Computed values

crystal & space group & case & functional & remark & enthalpy of formation [eV/atom] & lab value \\
\hline
Pd$_3$NiAu$_2$ & P4/mmm, no. 123 & magnetic ordering: ferromagnetic & r2SCAN & doubtful: it includes the strain energy of another functional's geometry & -0.04 & - \\
ZnIrF$_6$ & R$\bar{3}$, no. 148 & - & HSE06 & doubtful: it includes the strain energy of another functional's geometry & -1.91 & - \\
Pt$_2$Ni$_2$CuRu$_3$ & I4mm, no. 107 & - & AM05 & doubtful: it includes the strain energy of another functional's geometry & 0.13 & - \\
Hf$_2$Nb$_2$Ge$_3$ & C2/m, no. 12 & - & SOGGA & doubtful: it includes the strain energy of another functional's geometry & -0.49 & - \\
Hf$_2$SnS$_4$Te$_2$ & P3m1, no. 156 & - & vdW-DF-C09 & doubtful: it includes the strain energy of another functional's geometry & -1.17 & - \\
CsKSb$_3$ & Fmmm, no. 69 & - & MS-PBEl & doubtful: it includes the strain energy of another functional's geometry & -0.35 & - \\
Mg3HgS4 & P-43m & - & PET-OMAD-S (machine-learned potential) & - & -1.11 & - \\
TiTcPdAl & F-43m & - & RPA@r2SCAN & - & -0.68 & - \\
MgV$_2$B$_6$ & P6/mmm, no. 191 & - & PET-OMat-S (machine-learned potential) & - & -0.49 & - \\
TiIrCoPt & F-43m & - & HSE06 & doubtful: it includes the strain energy of another functional's geometry & -0.47 & - \\
AuPd$_2$In$_2$ & I4mm, no. 107 & - & optB88-vdW & doubtful: it includes the strain energy of another functional's geometry & -0.18 & - \\
BaCuIn & C2/m & - & PET-OMat-S (machine-learned potential) & - & -0.24 & - \\
Mg$_2$La$_2$Sb$_2$C & I4/mmm, no. 139 & - & r2SCAN+D3(BJ)-ATM & - & -0.85 & - \\
Au$_4$Cu$_3$ & Immm, no. 71 & - & SevenNet-l3i5 (machine-learned potential) & - & -0.04 & - \\
Tl$_2$Pd$_3$Se$_4$ & Fmmm, no. 69 & - & PBEsol & - & -0.34 & - \\
C3H3BrN2O3 & P21/m & - & r2SCAN+rVV10 & doubtful: it includes the strain energy of another functional's geometry & -0.13 & - \\
ScAu$_2$Zn & Fm$\bar{3}$m, no. 225 & - & PET-MAD-S 1.6 (machine-learned potential) & - & -0.65 & - \\
SnGaBO$_4$ & Pnma, no. 62 & - & revTPSS & doubtful: it includes the strain energy of another functional's geometry & -1.94 & - \\
ZnHg$_4$S$_2$Se$_3$ & I$\bar{4}$m2, no. 119 & - & r2SCAN & - & -0.35 & - \\
TiTa$_4$Mn$_5$ & P4/mmm, no. 123 & - & vdW-DF2 & doubtful: it includes the strain energy of another functional's geometry & -0.22 & - \\
In3GaP2Sb2 & Pm & - & MS1 & doubtful: it includes the strain energy of another functional's geometry & -0.09 & - \\
2H-tantalum disulfide & - & - & r2SCAN+D3(BJ) & - & -1.26 & formation enthalpy -354 kJ/mol (powder, Kubaschewski's thermochemical tables) \\
NaBaAgHfS4 & P-421m & - & PBEsol & - & -1.32 & - \\
cesium hexafluoroaluminate & Fm$\bar{3}$m, no. 225 & - & PET-MAD-S 1.6 (machine-learned potential) & - & -3.43 & - \\
antimony selenide & R$\bar{3}$c, no. 167 & - & r2SCAN+rVV10 & doubtful: it includes the strain energy of another functional's geometry & -0.17 & Sb2Se3 (Pnma): formation enthalpy -30.5 kcal/mol, or -0.265 eV/atom (298 K, high-temperature calorimetry) \\
Zr2WTi2C5 & R3m & - & PBEsol & - & -0.71 & - \\
Nb$_4$AlC$_2$ & R$\bar{3}$m, no. 166 & - & r2SCAN & - & -0.56 & - \\
Ga$_3$AlNBi$_3$ & Pmm2, no. 25 & - & PBEsol & - & 0.11 & - \\
Mo3S4Se2 & Cm & - & r2SCAN+D3(BJ) & - & -0.95 & - \\
Ni$_4$Ag$_5$Cu & P4/mmm, no. 123 & - & r2SCAN & - & 0.30 & - \\
TaWS$_2$Te$_2$ & P3m1, no. 156 & - & LDA & doubtful: it includes the strain energy of another functional's geometry & -0.59 & - \\
Au$_3$AgIn$_3$Sb$_2$ & C222$_1$, no. 20 & - & LDA & doubtful: it includes the strain energy of another functional's geometry & -0.10 & - \\